## orthorhombic Ga₅As₃S₃ (space group Pmm2), O-on-As substitution, Wyckoff 1c, x = 0.5, y = 0, z = 0.26, in the chemical potential limit that most favors the defect
r2SCAN with HSE06 band edges results
formation energy with the Fermi level at midgap: 2.06 eV

## Zn2TaN3 (space group Cmc21), interstitial H
DD-RSH-CAM results
transition level ε(-/+) measured from the VBM: 3.17 eV
transition level ε(-/+) measured down from the CBM: 0.88 eV

## tetragonal AgGaSiSe₄ (space group I4̄), Al-on-Si substitution, at the allowed chemical potentials that minimize its formation energy
r2SCAN+rVV10 with HSE06 band edges results
remark: further charges may be stable
defect formation energy at the valence band maximum (q = -1): 1.18 eV

## orthorhombic Nd₂Te₅ (space group Cmcm)
r2SCAN+rVV10 results
average volume per atom: 31.1 Å^3/atom
measured: volume 30.62 Å³/atom (diffraction)

## (103)-oriented chalcopyrite CuBS₂ surface, terminated by Cu over S, from the bulk band edges
HSE06 results
electron affinity (EA): 3.17 eV

## (101̄2)-oriented hexagonal chromium dinitride surface (space group P6₃/mmc), terminated by CrN₂ over CrN₂
r2SCAN results
work function Φ: 4.36 eV

## Y2S3 (space group Pnma), interstitial S
DD-RSH-CAM results
transition level ε(0/2+) measured from the VBM: 0.95 eV
transition level ε(0/2+) measured down from the CBM: 0.71 eV

## (100)-oriented double perovskite Ba₂YBiO₆ surface (space group Fm3̄m), terminated by YBiO₄ over Ba₂O₂, from the bulk band edges
r2SCAN results
electron affinity (EA): 2.49 eV

## (0001)-oriented hexagonal Zr₄Al₃C₆ surface (space group P6₃/mmc), terminated by AlC over Al
r2SCAN results
work function Φ: 4.46 eV

## tetragonal SrMg₃SiN₄ (space group I4₁/a), Li-on-Sr substitution
r2SCAN with HSE06 band edges results
remark: further charges may be stable
transition level ε(-/0) measured from the VBM: 0.61 eV
transition level ε(-/0) measured down from the CBM: 3.15 eV

## (010)-oriented monoclinic Zr₅NbC₅ surface (space group C2/m), terminated by Zr₅NbC₅ over Zr₅NbC₅
r2SCAN results
surface energy γ: 1.58 J/m²

## HfZrN (Hf fraction 0.233) (space group Fm3̄m), chemically disordered alloy
r2SCAN results
average volume per atom: 11.9 Å^3/atom

## orthorhombic ruthenium ditelluride, I-on-Te substitution
r2SCAN with HSE06 band edges results
no. of unpaired electrons for defect charge +1: 0.00
no. of unpaired electrons for defect charge 0: 1
no. of unpaired electrons for defect charge -1: 0.00

## (001)-oriented monoclinic LaGeS₃ surface (space group P2₁/c), terminated by S over GeS, from the bulk band edges
HSE06 results
ionisation energy: 6.36 eV

## trigonal SrCa₂P₂ (space group P3̄m1), La-on-Ca substitution, at the allowed chemical potentials that minimize its formation energy
r2SCAN+rVV10 with HSE06 band edges results
remark: further charges may be stable
formation energy with the Fermi level at midgap: 0.08 eV

## (110)-oriented monoclinic Ti₃Se₄ surface (space group C2/m), terminated by Se over Ti and Se
r2SCAN results
perpendicular relaxation of the outermost selenium atoms away from the slab's central plane: 0.10 Å